DFT results

According to r2SCAN, Mn₂PdAu (space group Pmmm) has an E_form of -0.41 eV atom⁻¹. At the r2SCAN level, Ca2PdAu3In2 (space group P3m1) shows a stiffness coefficient c11 of 125 GPa, a stiffness coefficient c12 of 76.2 GPa, a stiffness coefficient c13 of 51.0 GPa, a stiffness coefficient c33 of 105 GPa, a stiffness coefficient c44 of 29.1 GPa and a stiffness coefficient c14 of 3.6 GPa. According to r²SCAN+rVV10, vacancy-ordered double perovskite Cs2TeBr6 (space group Fm-3m) has an atomic volume of 35.6 Å^3/atom. In the lab, it shows a volume of 35.71 Å³/atom (diffraction). According to r2SCAN, Ta₃VC₂As₂ (space group P3m1) has a ρλ along the worst axis of 13.7 ×10⁻¹⁶ Ω m². At the r²SCAN+rVV10 level, C24H32Cl4N8O2Pt (space group P-1) shows a minimum platinum–chlorine bond distance d_min of 2.33 angstrom. At the r²SCAN+rVV10 level, W₃MoSe₆S₂ (space group P3m1) shows an electron DOS effective mass of 0.95 m0, an electron effective density of states (Nc) at 300 K of 2.3e+19 cm^-3, an energy separation between the two lowest conduction bands of 0.61 eV, a valence-band hole effective mass of 1.0 m0, a density-of-states mass md* for holes of 0.88 m0 and a Nv at 300 K of 2.1e+19 cm^-3. At the r2SCAN level, Ra₂AmB₆O₁₂ (space group R-3) shows an Am 6d PDOS per atom integrated over occupied states of 0.7, an occupied Am 6d band centre relative to EF of -7.24 eV, an Am 5f PDOS per atom integrated over occupied states of 6.9, an occupied Am 5f band centre relative to EF of -0.20 eV, a B 2p PDOS per atom integrated over occupied states of 1.0 and an occupied B 2p band centre relative to EF of -9.17 eV. According to r2SCAN, BaSr₄Zn (space group P4/mmm) has a minimum strontium–zinc bond distance d_min of 3.43 angstrom, a minimum Sr–Sr interatomic distance of 3.68 angstrom and a minimum Ba–Ba interatomic distance of 4.09 angstrom.